Computed values

Calculations on BeKF₃ (#19) with DFT-r2SCAN (remark: without LO-TO splitting) yield a highest zone-center phonon of 959 cm⁻¹. With r2SCAN+rVV10, we obtain for MgCaSrSbP (#36) (remark: without LO-TO splitting) a highest zone-center phonon of 312 cm⁻¹. Calculations on monoclinic NbAlO₄ with DFT-r2SCAN (remark: without LO-TO splitting) yield a highest zone-center phonon of 934 cm⁻¹. With DFT-r2SCAN, we obtain for Na₃BS₃ (#15) (remark: without LO-TO splitting) a highest zone-center phonon of 798 cm⁻¹. With DFT-r2SCAN, we obtain for AuOCl (#148) (remark: without LO-TO splitting) a highest zone-center phonon of 635 cm⁻¹. With DFT-r2SCAN, we obtain for samarium gallium garnet (Ga₅Sm₃O₁₂) (remark: without LO-TO splitting) a highest zone-center phonon of 729 cm⁻¹. Calculations on Cu2ZnSiTe2S2 (Fmm2) with DFT-r2SCAN (remark: without LO-TO splitting) yield a highest zone-center phonon of 420 cm⁻¹. Calculations on PdCdF₆ (#148) with DFT-r2SCAN (remark: without LO-TO splitting) yield a highest zone-center phonon of 583 cm⁻¹. Calculations on Mg₂SbO₆As (#63) with DFT-r2SCAN (remark: without LO-TO splitting) yield a highest zone-center phonon of 964 cm⁻¹. With r2SCAN+rVV10, we obtain for ErSeI (#59) (remark: without LO-TO splitting) a highest zone-center phonon of 198 cm⁻¹. Calculations on AlInTe₂ (#140) with r2SCAN+rVV10 (remark: has imaginary modes; without LO-TO splitting) yield a highest zone-center phonon of 343 cm⁻¹. With r2SCAN+rVV10, we obtain for EuCl3 (P21/m) (remark: without LO-TO splitting) a highest zone-center phonon of 240 cm⁻¹. With DFT-r2SCAN, we obtain for Ba₃Si₆O₁₂N₂ (#147) (remark: without LO-TO splitting) a highest zone-center phonon of 1057 cm⁻¹. Experiment gives SrCO3 (Pnma) a highest zone-centre phonon of 1546 cm⁻¹ (298 K, Raman spectroscopy). Calculations on strontianite (SrCO₃) with DFT-r2SCAN (remark: without LO-TO splitting) yield a highest zone-center phonon of 1558 cm⁻¹. With DFT-r2SCAN, we obtain for Mo₂CuSbO₈ (#15) (remark: without LO-TO splitting) a highest zone-center phonon of 880 cm⁻¹. With r2SCAN+rVV10, we obtain for Ag₂CaBa₂S₄ (#12) (remark: without LO-TO splitting) a highest zone-center phonon of 275 cm⁻¹.